Simulation summary

S1 Se3 Ta1 W1 in Pm, #6, +3% uniaxial strain along [100] by r²SCAN+D3(BJ) -> computed energy band gap 0.00 eV
Ge2ZrSnO6 in R3m, at 6 GPa by HSE06@PBE -> computed energy band gap 3.81 eV
raspite-type PbWO₄, +1% uniaxial strain along [100] by r2SCAN -> computed energy band gap 2.88 eV; vs experiment: unstrained PbWO4 (P21/c): optical gap = 3.75 eV (6 K, exciton band from reflectance with Kramers-Kronig analysis)
Nb3 Pt4 Si4 W1 in Pm, #6 by vdW-DF -> computed energy band gap 0.00 eV
K1 La1 O6 Ti2 in I4̄2m, #121 by PBEsol -> computed energy band gap 1.95 eV
Al1 B2 Re2 in Cmmm, #65 by r2SCAN -> computed energy band gap 0.00 eV
Ba1 Cs2 I6 Sn1 in P4/m, #83 by HSE06@PBE -> computed energy band gap 2.13 eV
ordered Mg₀.₅Hg₀.₅Se in P4̄m2, #115, on the lattice of CdHgSe2 by PBE0 -> computed energy band gap 1.89 eV